- SnC in P63mc: DFT-PBEsol calculated VBM–CBM gap 0.9 eV
- rhombohedral bismuth in R3̄m, no. 166, (0001) plane strained biaxially by -1.5%: rSCAN calculated VBM–CBM gap 0.0 eV; vs measured: unstrained Bi (R-3m): smallest direct gap = 0.01 eV (semimetal, gap at L point, approximate)
- monoclinic indium monoselenide in C2/m, no. 12, uniaxial strain ε = +2.25% along [010]: DFT-r2SCAN calculated VBM–CBM gap 0.9 eV; vs measured: unstrained InSe (phase not stated): band gap = 1.3 eV (300 K)
- cubic perovskite lead metastannate, under 3 GPa pressure: MS2 calculated VBM–CBM gap 1.8 eV; vs measured: PbSnO3 (Fd-3m) at ambient pressure: band gap = 2.8 eV (powder, UV-vis diffuse reflectance)
- SrCuOS in Cmcm: PBE+U calculated VBM–CBM gap 0.0 eV
- orthorhombic ordered W₀.₅Mo₀.₅CoAl₂ in Pmm2, no. 25, (001) plane strained biaxially by -1%: vdW-DF-cx (remark: not the ground state) calculated VBM–CBM gap 0.0 eV
- kesterite-type CZTS, (001) plane strained biaxially by -0.8%: DFT-PBEsol calculated VBM–CBM gap 0.2 eV
- TiGe in P63/mmc: PW91 calculated VBM–CBM gap 0.0 eV
- tetragonal Li₂TaVO₆ in P4/m, no. 83: GW (G₀W₀@PBE) calculated VBM–CBM gap 1.6 eV
- cubic SrZrO₃ (strontium zirconate) in Pm3̄m, no. 221, at the lattice parameters of SrTiO₃: GW (G₀W₀@PBE) calculated VBM–CBM gap 5.3 eV
- rhombohedral KYO₂ in R3̄m, no. 166: DFT-PBEsol calculated VBM–CBM gap 4.0 eV
- defect chalcopyrite mercury thiogallate in I4̄, no. 82, uniaxial strain ε = +1% along [001]: HSE06@PBE calculated VBM–CBM gap 2.7 eV; vs measured: unstrained HgGa2S4 (I-4): band gap = 2.84 eV (single crystal, photoelectric measurements)
- trigonal Sc₅AlN₆ in P31m, no. 157: DFT-r2SCAN calculated VBM–CBM gap 1.1 eV
- rock-salt PbSe in Fm-3m, -1.6% biaxial strain in the (001) plane: DFT-r2SCAN calculated VBM–CBM gap 0.6 eV; vs measured: unstrained PbSe (halite, Fm-3m): band gap = 0.27 eV
- monoclinic H₂InFeSe₄ in Pm, no. 6: DFT-r2SCAN calculated VBM–CBM gap 0.0 eV
- MgAl2O4 spinel in Fd-3m, -1.5% biaxial strain in the (001) plane: HSE06@PBE calculated VBM–CBM gap 7.2 eV
- monoclinic CoPtPd₂Si₄ in Pm, no. 6, uniaxial strain ε = -1% along [010]: DFT (LDA) calculated VBM–CBM gap 0.0 eV
- Cd2GeZnO4 in Amm2, at 6 GPa: HSE06@PBE calculated VBM–CBM gap 1.8 eV
- trigonal ordered ZnS₀.₅Se₀.₅ in P3m1, no. 156, (0001) biaxial strain, ε∥ = +2%, ε⊥ = 0: HSE06@PBE calculated VBM–CBM gap 2.4 eV
- rhombohedral ordered InP₀.₂₅As₀.₅Sb₀.₂₅ in R3m, no. 160, (0001) plane strained biaxially by +3%: r2SCAN+D4 calculated VBM–CBM gap 0.0 eV
- β-divanadium nitride, uniaxial strain ε = -1% along [112̄0]: DFT-PBEsol calculated VBM–CBM gap 0.0 eV
- tetragonal LiCl (lithium chloride) in I4/mmm, no. 139: r2SCAN+D3(BJ) calculated VBM–CBM gap 6.5 eV; vs measured: LiCl (NaCl structure, Fm-3m): band gap = 9.4 eV
- orthorhombic Ir₄CoCu₄Al₇ in Cmm2, no. 35: DFT-PBE calculated VBM–CBM gap 0.0 eV
- cubic Pb₂HfSnO₆ in Fm3̄m, no. 225: DFT-PBEsol calculated VBM–CBM gap 2.5 eV
- tetragonal Ba₂TiSnO₆ in P4/mmm, no. 123, uniaxial strain ε = +3% along [110]: DFT-PBE calculated VBM–CBM gap 1.8 eV
- monoclinic HfZr₄TiN₆ in Cm, no. 8, (100) plane strained biaxially by -3.6%: optB88-vdW calculated VBM–CBM gap 0.0 eV
- tetragonal Ir₂RhNiAl₄ in P4mm, no. 99, (001) plane strained biaxially by +2.25%: DFT-PBE calculated VBM–CBM gap 0.0 eV
- monoclinic ordered Mg₀.₃₇₅Zn₀.₆₂₅O in Pm, no. 6, uniaxial strain ε = +1% along [001]: PW91 calculated VBM–CBM gap 1.8 eV
- monoclinic Nb₂TiVS₈ in Cm, no. 8: DFT-HSE06 calculated VBM–CBM gap 0.0 eV
- cubic Cs₄CaPb₃Br₁₂ in Im3̄m, no. 229: DFT-PBEsol calculated VBM–CBM gap 2.3 eV
- orthorhombic ordered Mg₀.₇₅Hg₀.₂₅S₀.₂₅Te₀.₇₅ in Pmm2, no. 25, uniaxial strain ε = +0.5% along [100]: PBE0+D3(BJ)-ATM calculated VBM–CBM gap 2.6 eV
- orthorhombic AuAg₃In₃Ga in Amm2, no. 38, (010) plane strained biaxially by -2%: AM05 calculated VBM–CBM gap 0.0 eV